Simulation summary

wurtzite aluminum phosphide, (10-10) slab, d_slab = 16.7 Å by PET-OMAD-S (machine-learned potential) -> surface energy 0.90 J/m2
Mg2Sn2As3 (R3m), neutral Mg_Sn center (6-fold site), calculated in a cell of 28 atoms by PW91 -> density of electronic states g(E) within roughly 0.4 eV on either side of the Fermi level 0.337 states/eV per atom
MoCoNiSi6 (I4mm), (100) surface, 7.3 Å film by DFT (PBE) -> surface energy 1.38 J/m2
LuScSi2O7 (C2), Sb substituting for Si, 1 in 8 by DFT (PBEsol) -> total magnetization of the cell 1 μB, largest on-site spin moment 0.203 μB
hcp silver, Zn_Ag center, substitution level 1/36 by DFT (PBEsol) -> a 2.858 angstrom, c lattice constant 4.699 angstrom, mean dopant-site bond length (CN = 12) 2.839 angstrom, per-atom volume change ΔV/V_0 -0.492 %
germanium, (111) slab, 13.1-Å-thick slab passivated with hydrogen by SevenNet-l3i5 (machine-learned potential) -> surface energy referenced to the bulk and molecular H2 0.347 J/m2
ScGaO3 (R3c) by DFT (PBEsol) -> maximum zone-centre vibrational frequency of the computational cell 643.9 1/cm
ScAlGa2O6 (Cm) by MACE-MPA-0 (machine-learned potential) -> volume 10.7 Å3/atom
MoSiC2 (R3m), (11-20) surface, 7.8 Å film by DFT (PBE) -> surface energy 1.82 J/m2
ordered AlAs0.8Sb0.2 (I-4m2), neutral Sb_i center, calculated in a cell of 30 atoms by DFT (PBEsol) -> calculated gap between the highest occupied and lowest unoccupied levels 0.000 eV
CsCNS (Pnma) by DFT (r2SCAN) -> a 8.039 angstrom, unit-cell parameter b 6.301 angstrom, c lattice constant 8.413 angstrom, crystal density 2.977 g/cc, average distance from each atom to its closest neighbor 1.793 angstrom, minimum distance between any two atoms 1.185 angstrom [experiment: a = 7.978, b = 6.332, c = 8.332 Å (diffraction, on the paper's own axes), density 2.98 g/cm³ (orthorhombic)]
chalcopyrite BeSnAs2 (I-42d), (110) surface, 11.9 Å film by PBEsol+D3(BJ) (remark: doubtful: it includes the strain energy of another functional's geometry) -> surface energy 1.13 J/m2